HfNiP (No. 62) by r2SCAN meta-GGA → lattice parameter along the a axis 6.280 angstrom, b-axis lattice constant 3.686 angstrom, c lattice constant 7.099 angstrom; vs experiment: a = 6.24, b = 3.716, c = 7.135 Å (on the paper's own axes)
CsGaSe₂ (No. 15), arsenic replacing selenium, 1-in-16 replacement by HSE06 hybrid DFT → energy of substitution 2.12 eV
BaPdRhGe2 (I-4m2), neutral Rh vacancy, 25-atom cell by HSE06 hybrid DFT → mean density of states in a window of roughly ±0.4 eV centred on E_F 0.391 states/eV per atom
Ga₄PdPtSc₂(010) slab (No. 38), thickness t = 8.4 Å by HSE06 hybrid DFT → mean density of states in a window of roughly ±0.2 eV centred on E_F 0.337 states/eV per atom
F₃OOs (No. 63), nanosheet, 1L nanosheet by optPBE-vdW (remark: doubtful: the average over energy may be far from the value at the Fermi level itself, and can even change the other way) → mean density of states in a window of roughly ±0.2 eV centred on E_F 0.186 states/eV per atom
Pt2AuSn6 (P-31m), (10-10) surface, 17.3 Å film by OFR2 → work function 4.27 eV
S₅Se₃Sn₂Zr₂ (No. 156), arsenic replacing sulfur (site 4 of 5), 1-in-20 replacement by rSCAN (remark: doubtful: it includes the strain energy of another functional's geometry) → energy of substitution 2.81 eV
CuBiSF2 (Cmcm), neutral S vacancy, 30-atom cell by r2SCAN meta-GGA → theoretical widest DOS gap near the Fermi level E_F 1.818 eV, theoretical energy separation between the highest filled and lowest empty states 1.818 eV
Si7C (Pm), As substituting for Si (site 2 of 7), 1 in 28 by OFR2 → mean density of states in a window of roughly ±0.4 eV centred on E_F 0.140 states/eV per atom
Au₂MgMn(110) slab (No. 123), thickness t = 9.1 Å by mBEEF → work function 4.35 eV
MgCN2 (R-3m), (11-20) surface, 9.8 Å film by SCAN (remark: doubtful: it includes the strain energy of another functional's geometry) → E_surf 0.80 J/m²
GeHfN₄Si (No. 24), neutral missing germanium atom, calculated in a cell of 28 atoms by r2SCAN meta-GGA (remark: doubtful: the cell, or its vacuum, may be too small for this result) → average outward movement of the atoms coordinating the defect site 0.418 angstrom, maximum host-atom displacement 1.071 angstrom
C₂CrFeNa₆O₁₄Si₂ (No. 6) by PBEsol+U (remark: not the ground state) → largest single-site spin moment (m_max) 4.163 μ_B
V (Im-3m), (001) surface, 7.4 Å film by DFT (PBEsol) → mean density of states in a window of roughly ±0.2 eV centred on E_F 1.078 states/eV per atom
FeMn₃(0001) slab (No. 194), thickness t = 11.7 Å by DFT (PBEsol) → average nearest-neighbour interatomic distance 2.324 angstrom, extent of the slab's atomic coordinates along the surface normal 9.703 angstrom, shortest interatomic contact 2.306 angstrom
Al₄Ni₃Rh(110) slab (No. 123), thickness t = 6.1 Å by r2SCAN meta-GGA → average nearest-neighbour interatomic distance 2.451 angstrom, extent of the slab's atomic coordinates along the surface normal 4.303 angstrom, shortest interatomic contact 2.366 angstrom
AgHg2TlS4 (I-42m), Sb substituting for Hg, 1 in 8 by HSE06 hybrid DFT → theoretical widest DOS gap near the Fermi level E_F 0.420 eV, theoretical energy separation between the highest filled and lowest empty states 0.000 eV
Ag₂S₆TeV₃ (No. 189), copper replacing silver, 1-in-6 replacement by optB88-vdW → mean density of states in a window of roughly ±0.4 eV centred on E_F 0.477 states/eV per atom
LaRhC2 (P41), neutral La vacancy, 32-atom cell, from the pure elements by r2SCAN+rVV10+SOC (remark: doubtful: it includes the strain energy of another functional's geometry) → formation enthalpy 5.87 eV
CaF₅Zn (No. 15) by N12 → mean density of states in a window of roughly ±0.4 eV centred on E_F 1.040 states/eV per atom
I₆SnSr₂ (No. 12), nanosheet, 1L nanosheet by HISS+SOC → theoretical electronic band gap 3.24 eV
Hf₂N₅TiW₂ (No. 44) by DFT (PBEsol) → volume per atom 10.4 Å³/atom
FeInMn₂N (No. 123) by r2SCAN+rVV10 → mean density of states in a window of roughly ±0.4 eV centred on E_F 0.593 states/eV per atom, spin polarization near the Fermi level -43.22 %, largest single-site spin moment (m_max) 3.269 μ_B
La₅P₄Sb (No. 12), neutral missing phosphorus atom (site 1 of 2), calculated in a cell of 30 atoms by r2SCAN+SOC → mean density of states in a window of roughly ±0.4 eV centred on E_F 0.282 states/eV per atom